First-principles data

At the r2SCAN meta-GGA level, LaAuSe2 in Pnnm shows a V/N of 29 Å^3/atom.

According to DFT (PBEsol), SrCa2TeO6 in R-3, No. 148 has a V/N of 14 Å^3/atom.

At the DFT (PBEsol) level, Ba2Cu3AgO4 in C2/m, No. 12 (under uniaxial strain of +1% in the [010] direction) shows a V/N of 17 Å^3/atom.

When CuI (F-43m) is measured, the volume is 29.08 Å³/atom (diffraction). According to PBEsol+SOC, γ-CuI in F-43m, No. 216 has a V/N of 26 Å^3/atom.

According to rVV10, TiSSe in P21/m, No. 11 has a V/N of 21 Å^3/atom.

According to rev-vdW-DF2, GeCl2 in Pnma, No. 62 has a V/N of 30 Å^3/atom.

According to PET-OMAD-S (machine-learned potential), RbNbS3 in Amm2, No. 38 has a V/N of 24 Å^3/atom.

According to r2SCAN meta-GGA, Cs2HgBr in Cmcm, No. 63 has a V/N of 51 Å^3/atom.